{"formula": "Sn3Ge4", "sg": "C2/m", "xc": "r²SCAN", "lattice constant a [Å]": 14.21, "lattice constant b [Å]": 4.289, "lattice constant c [Å]": 12.88, "density [g/cm³]": 5.496, "mean distance to the nearest neighbour [Å]": 2.577, "β of the conventional cell [°]": 95.86}
{"formula": "Al5CuTi", "sg": "R3m", "case": "point defect Mn_Ti, 1 in 4", "xc": "GGA-PBEsol", "substitution energy [eV]": 0.32}
{"formula": "Y4SrSe5", "sg": "R-3m", "case": "point defect Lu_Y (site 2 of 2), 6.25% Lu", "xc": "GGA-PBEsol", "density of states within about 0.4 eV of the Fermi level [states/eV per atom]": 0.407}
{"formula": "InPd6Ti", "sg": "P4/mmm", "case": "neutral point defect Ti_Pd (next to 8 Pd and 4 Ti), 32-atom cell", "xc": "rMS-RPBEl", "density of states within about 0.4 eV of the Fermi level [states/eV per atom]": 0.433}
{"formula": "ordered Sn0.2Ge0.8Se0.4Te0.6", "sg": "R3m", "case": "(11-20) surface, 6.2 Å film", "xc": "HSE", "remark": "doubtful: the cell's symmetry or starting geometry may have kept it from a lower structure", "calculated smallest direct gap [eV]": 1.212}
{"formula": "Zr4Bi2Sb", "sg": "I-42d", "case": "P substituting for Sb, 1 in 4", "xc": "r²SCAN", "lattice constant a [Å]": 8.676, "lattice constant c [Å]": 8.809, "mean distance from the doped site to its 8 nearest neighbours [Å]": 2.778, "change in volume per atom [%]": -1.624}
{"formula": "HgAg2GeSe3Te", "sg": "Cm", "case": "(010) surface, 4.2 Å film", "xc": "MS0", "ionization potential [eV]": 5.81}
{"formula": "CuAg2Au5", "sg": "C2/m", "case": "neutral point defect V_Cu, 32-atom cell, from the pure elements", "xc": "r²SCAN", "defect formation energy [eV]": 0.34}
{"formula": "HgCu2SiS3Se", "sg": "Cm", "case": "(010) surface, 11.6 Å film", "xc": "r²SCAN", "calculated smallest direct gap [eV]": 0.946}
{"formula": "BiPd8P3", "sg": "Cm", "xc": "HSE", "calculated band gap [eV]": 0.00}
{"formula": "In6P2As3Sb", "sg": "Pmm2", "xc": "r²SCAN", "lattice constant a [Å]": 4.320, "lattice constant b [Å]": 13.01, "lattice constant c [Å]": 6.105}
{"formula": "MnCo2Ge", "sg": "P4/mmm", "observed": "MnCo2Ge (Fm-3m): formation enthalpy = -127 kJ/mol (give or take 0.031, at 298 K, by direct synthesis calorimetry)", "xc": "r²SCAN", "energy of formation [eV per atom]": -0.22}